Simulation summary

We ran DFT (PBE) on Hg-site Ga (next to 1 S and 3 Se) in HgZn2S2Se (P3m1) (substitution level 1/6) (remark: doubtful: the moment doesn't fit the electron count, so bands are partly filled on this k-mesh) and found that its net spin moment of the cell is 0.780 μB and its largest spin moment on one atom is 0.109 μB. When TaNb2V2N5 (P3m1) is calculated with DFT (PBEsol), the lattice constant a is 2.859 Å and the lattice constant c is 13.84 Å. When Si4Ge2CSn (P3m1) is calculated with DFT (PBE), the density of states within about 0.4 eV of the Fermi level is 0.167 states/eV per atom. When the (10-10) surface plane of diplatinum silicide (P-62m) (22.5 Å thick film) is calculated with DFT (LDA), the density of states within about 0.2 eV of the Fermi level is 0.229 states/eV per atom. When a neutral Al-on-As antisite defect (next to 4 Al) in InAl2PAs2 (Imm2) (30 atoms per supercell, pure elements as reference) is calculated with DFT (PBE), the defect formation energy is 3.65 eV. We ran DFT (LDA) on a free-standing 2D crystal of 3R-molybdenum diselenide (3-layer) (remark: doubtful) and found that its ionization potential is 5.25 eV. We ran HSE06@PBE on Pb2AlTaO6 (P4/mmm) and found that its calculated band gap is 2.93 eV. When a neutral In vacancy defect (site 2 of 2) in In4AlGaAs6 (Cm) (36-atom supercell) is calculated with r²SCAN+D4, the calculated widest gap near the Fermi level is 0.598 eV and the calculated gap between filled and empty levels is 0.000 eV. When a neutral O vacancy (4-fold site) in ZrO2 (Pca21) (24-atom cell, O-rich) is calculated with DFT (PBEsol), the defect formation energy is 5.96 eV. When the (10-10) surface of ThNiIn (P-62m) (12.5 Å film) is calculated with MACE-MPA-0 (machine-learned potential), the surface energy is 1.20 J/m². When the (100) surface of YSc2InN4 (I-4m2) (11.6 Å film) is calculated with hybrid DFT (HSE06), the ionization potential is 4.25 eV. We ran DFT (r2SCAN) on the (100) surface plane of Y2AlSi2 (Immm) (4.1 Å thick film) (remark: doubtful) and found that its density of states within about 0.2 eV of the Fermi level is 0.394 states/eV per atom. We ran PBE+rVV10L on the (001) surface plane of B19 MoPt (19.7 Å thick film) and found that its work function is 5.23 eV. When the (111) surface plane of cubic silver oxide (Pn-3m) (5.6 Å thick film) is calculated with DFT (PBE), the mean distance to the nearest neighbour is 2.086 Å, the distance between the film's outermost nuclei is 4.290 Å and the shortest distance between two atoms is 2.055 Å. We ran DFT (PBEsol) on NbIrSi (Pnma) and found that its volume is 14.6 Å³ per atom. In the lab, NbIrSi (Pnma) shows a volume of 14.76 Å³/atom (diffraction). When the (100) surface of Pd2GeSi (Pmn21) (3.4 Å film) is calculated with DFT (PBEsol), the mean distance to the nearest neighbour is 2.328 Å, the distance between the film's outermost nuclei is 2.409 Å and the shortest distance between two atoms is 2.270 Å.